Calculated properties

| Crystal | Space group | Case | Method | Remark | Magnetic moment per atom [Bohr magnetons per atom] | measured |
|---|---|---|---|---|---|---|
| trigonal RbCrS₂O₈ | P3̄, No. 147 | at the lattice parameters of KCrS₂O₈ | OFR2 | - | 0.2 | unstrained RbCrS2O8 (P-3): saturation moment per atom = 0.25 μB (powder, 1.8 K, magnetisation against field) |
| hexagonal PrPtPdAl | P6₃mc, No. 186 | - | PBEsol | - | 0.6 | - |
| Rh2CoPb | I4/mmm | - | r2SCAN | doubtful: it relaxed to a cell whose proportions differ from the given one's by over 8% | 0.6 | - |
| MnCo2B4 | Immm | spins up-up-down-down | LDA | - | 0.0 | - |
| orthorhombic Ca₂CeIr | Cmcm, No. 63 | - | PBEsol | - | 0.2 | - |
| orthorhombic MnFe₃Co₂Ni₂ | Amm2, No. 38 | at 20 GPa | r2SCAN | - | 1.9 | - |
| tetragonal Mn₂Hf₂CSi₂ | I4/mmm, No. 139 | alternating spin-up and spin-down (001) planes | HISS | - | 0.0 | - |
| ZrVSi2O7 | C2 | spins alternating (010) planes | r2SCAN | - | 0.0 | - |
| tetragonal SrMnSb₂ | P4/nmm, No. 129 | (001) biaxial strain, ε = +0.75% | SCAN+rVV10 | - | 0.0 | - |
| tetragonal Mn₅Ga₂Ge | I4̄m2, No. 119 | (001) biaxial strain, ε = +1% | HSE06 | not the ground state | 0.0 | - |
| Mn3Pt4Ni | Cmmm | - | SOGGA | - | 0.0 | - |
| monoclinic FeWS₂Se₂ | C2/m, No. 12 | - | HSE06 | - | 0.6 | - |
| cubic MgCo₂ | Fd3̄m, No. 227 | parallel spins | r2SCAN | - | 1.1 | - |
| wolframite-type NiWO₄ | - | parallel spins | PBEsol | - | 0.3 | - |
| orthorhombic Mn₂C | Pnnm, No. 58 | parallel spins | r2SCAN | doubtful | 1.8 | - |
| stibivanite (Sb₂VO₅) | C2/c, No. 15 | alternating spin-up and spin-down (001) planes | mTASK | - | 0.0 | - |